Calculated properties

PdAg$_{2}$Cl$_{6}$ (R$\bar{3}$, #148)
functional: r²SCAN+rVV10
volume: 22 Å³ per atom

CuBS$_{3}$ (Cc, #9)
functional: DFT-r2SCAN
volume: 16 Å³ per atom

CrCo$_{3}$AgSe$_{5}$ (P3m1, #156)
functional: DFT-r2SCAN
volume: 21 Å³ per atom

TiLuSi (P4/nmm, #129)
functional: DFT-PBE
volume: 20 Å³ per atom

La$_{2}$Si$_{2}$O$_{7}$ (C2/m, #12)
functional: DFT-r2SCAN
volume: 15 Å³ per atom
measured: La2Si2O7 (P-1): volume 13.17 Å³/atom (diffraction)

Mo$_{6}$Tl$_{5}$Te$_{8}$ (Pm, #6), spin polarization neglected
functional: DFT-r2SCAN
volume: 31 Å³ per atom

Zn$_{3}$Cs$_{2}$Si$_{2}$Se$_{8}$ (C2, #5)
functional: r²SCAN+rVV10
volume: 26 Å³ per atom

CdTlF$_{3}$ (P4mm, #99)
functional: DFT-r2SCAN
volume: 17 Å³ per atom